DFT results

PET-OMat-S (machine-learned potential) predicts that cubic NiPtPdCu (F$\bar{4}$3m) has a V/N of 13.5 A^3/atom.
SevenNet-l3i5 (machine-learned potential) gives Co4Pd3Ni3 (P3m1) (+2% uniaxial strain along [11-20]) a V/N of 12.6 A^3/atom.
r2SCAN+D4 gives 27H-SiC (P3m1) (under uniaxial strain of -0.5% in the [11$\bar{2}$0] direction) a V/N of 10.2 A^3/atom. Measurements on unstrained SiC (R3m) find a volume of 10.36 Å³/atom (diffraction).
r2SCAN+rVV10 gives trigonal TiW$_{4}$Se$_{10}$ (P$\bar{3}$m1) a V/N of 21.0 A^3/atom.
HSE06 gives tetragonal Nb$_{5}$Cu$_{2}$ (I4/mmm) a V/N of 16.4 A^3/atom.
MACE-MPA-0 (machine-learned potential) gives orthorhombic YAl (Cmcm) a V/N of 24.4 A^3/atom.
PBEsol gives VMnCo4Ga2 (R-3m) (+3% biaxial strain in the (0001) plane) a V/N of 11.9 A^3/atom.
CHGNet 0.3.0 (machine-learned potential) gives CuBSSe (Cc) (at 12 GPa) a V/N of 14.0 A^3/atom.
PET-MAD-S 1.6+D3(BJ) (machine-learned potential) predicts that AgCoO2 (R-3m) has a V/N of 10.2 A^3/atom.
HSE06 gives monoclinic LiSeAsS (Cm) (ε$_{biax}$ = +0.5% in the (100) plane) a V/N of 20.5 A^3/atom.
r²SCAN predicts that Pd3WSe5 (R3) has a V/N of 19.2 A^3/atom.
MACE-MPA-0 (machine-learned potential) gives LaLuV2O8 (I-4m2) (-0.8% biaxial strain in the (100) plane) a V/N of 14.2 A^3/atom.
PET-OMat-S (machine-learned potential) gives hexagonal YRu$_{3}$AlSn (P$\bar{6}$m2) a V/N of 18.4 A^3/atom.
BLYP predicts that orthorhombic Zr$_{2}$MoGe$_{6}$ (C222) has a V/N of 18.6 A^3/atom.
r²SCAN predicts that CdZn7O8 (P3m1) has a V/N of 12.4 A^3/atom.
PET-MAD-S 1.6 (machine-learned potential) predicts that rhombohedral CdGa$_{4}$Sb$_{4}$Se (R3m) has a V/N of 28.9 A^3/atom.
PBEsol gives cubic MgPd$_{2}$Ag (F$\bar{4}$3m) a V/N of 15.6 A^3/atom.
r²SCAN predicts that B2 AgSc has a V/N of 20.0 A^3/atom. Measurements on it find a volume of 19.86 Å³/atom (diffraction).
r²SCAN predicts that orthorhombic VRuCoNi (Pmmm) (remark: doubtful) has a V/N of 11.9 A^3/atom.
PBEsol gives La2RhIn8 (P4/mmm) a V/N of 24.4 A^3/atom. Experimentally, it has a volume of 24.77 Å³/atom (293 K, diffraction).
MS2 gives tetragonal AgPS$_{2}$ (P4mm) a V/N of 18.7 A^3/atom.
HSE06 predicts that CsNa2SbSe4 (I-42m) (+1.6% uniaxial strain along [100]) has a V/N of 34.5 A^3/atom.
r2SCAN+rVV10 gives trigonal HfNbSe$_{4}$ (P$\bar{3}$m1) a V/N of 23.6 A^3/atom.
rSCAN gives YCoZn4 (F-43m) (at 10 GPa) a V/N of 14.1 A^3/atom.
PET-OMat-S (machine-learned potential) predicts that rhombohedral SrBiFeTiO$_{6}$ (R3) (remark: not the ground state) has a V/N of 12.8 A^3/atom.
r2SCAN+D3(BJ) predicts that orthorhombic C$_{2}$N$_{2}$ (Pbca) (ε$_{biax}$ = +1% in the (001) plane) has a V/N of 16.0 A^3/atom.
AM05 predicts that hexagonal TiNbGaC (P$\bar{6}$m2) has a V/N of 13.6 A^3/atom.
r²SCAN gives NaCl-type NpS a V/N of 22.0 A^3/atom.
LDA gives trigonal Na$_{2}$TeF$_{6}$ (P$\bar{3}$1m) (ordered P$\bar{3}$1m structure with 33% unlike-atom pairs) a V/N of 11.9 A^3/atom.
PET-OMAD-S+D3(BJ) (machine-learned potential) predicts that rhombohedral SnSc$_{6}$Te$_{10}$ (R$\bar{3}$m) (ε$_{biax}$ = +3% in the (0001) plane) has a V/N of 28.1 A^3/atom.
MACE-MPA-0 (machine-learned potential) predicts that trigonal V$_{3}$Mo$_{2}$Cr$_{4}$ (P$\bar{3}$m1) has a V/N of 13.1 A^3/atom.
PBEsol predicts that orthorhombic Ta$_{4}$IrCu$_{3}$Al$_{4}$ (Amm2) (external pressure of 10 GPa) has a V/N of 13.9 A^3/atom.